Task: estimate the AM05 result for Cu2In5GaP4S4 in I-42m, No. 121 (remark: doubtful: the gap is so narrow that the bands may be crossed or inverted).
Answer: calculated E_g 0.14 eV

Q: What does r²SCAN+D3(BJ)-ATM give for Ti substituting for Ir (site 1 of 2) in TaIr in Pmma (1 in 12)?
A: The energy of substitution is 1.39 eV.

Task: estimate the vdW-DF-C09 result for Li10ZnAgCu2 in C2.
Answer: heat of formation -0.01 eV atom⁻¹

Q: What does r2SCAN give for the (110) surface of Ag2CuAl4 in Imm2 (11.3 Å film)?
A: The work function Φ is 4.35 eV.

Q: What does r²SCAN-L give for the LuNiAl2(001) surface in Cmcm, No. 63 (thickness t = 16.9 Å) (remark: doubtful: it includes the strain energy of another functional's geometry)?
A: The γ_surf is 1.83 J m-2.

Task: estimate the EV93 result for the BaMnP2Se8(10-10) surface in P-3, No. 147 (thickness t = 10.5 Å).
Answer: net magnetization 0.25 Bohr magnetons per atom

Q: What does r2SCAN give for the BeZnS2(110) surface in I-42d, No. 122 (thickness t = 3.6 Å)?
A: The γ_surf is 0.47 J m-2.

Task: estimate the PET-OMAD-S+D3(BJ) (machine-learned potential) result for SrAgP in P63/mmc.
Answer: atomic volume 21.4 Å3/atom
In the lab, SrAgP (P63/mmc) shows a volume of 23.09 Å³/atom (diffraction).